DFT results

In experiments on Cs2ZnSn3Se8 (P212121), a = 7.815, b = 12.653, c = 18.375 Å (293 K, diffraction, on the paper's own axes). r2SCAN predicts that Cs2ZnSn3Se8 in P212121 has a cell length a of 7.913 Å, a b lattice parameter of 13.044 Å and a c of 18.622 Å.
r2SCAN+D3 predicts that monoclinic KInS2 in No. 15 has a ΔEf of -1.18 eV per atom.